Benchmark for Cs2In3 (I4/mmm)

Lattice constant a
- calculated, PBEsol: 6.933 Å
- measured: 6.91 Å (diffraction)

Lattice constant c
- calculated, PBEsol: 16.28 Å
- measured: 16.512 Å (diffraction)